Computed values

Crystal & Space group & System & Method & Computed band gap [eV] & experiment \\
\hline
CsAlTe$_2$ & C2/c & - & r2SCAN+rVV10 & 2.4 & - \\
Sn$_2$TeO$_7$ & C222$_1$ & - & an optimally tuned hybrid with spin-orbit coupling & 3.1 & - \\
TiNbPt$_6$ & P$\bar{6}$m2 & NM calculation & r2SCAN & 0.0 & - \\
BaMgCu$_4$ & P6/mmm & - & PBE & 0.0 & - \\
rubidium monoxide & P$\bar{3}$m1 & - & HSE06+D3 & 2.2 & - \\
LiMgPtSn & F$\bar{4}$3m & - & r2SCAN & 0.0 & - \\
sulvanite-type copper tantalum sulfide & - & - & HSE06 & 2.9 & optical gap = 2.7 eV (at an unstated temperature, by optical absorption) \\
SrBe$_2$N$_2$ & I4/mcm & - & HSE06 & 3.1 & - \\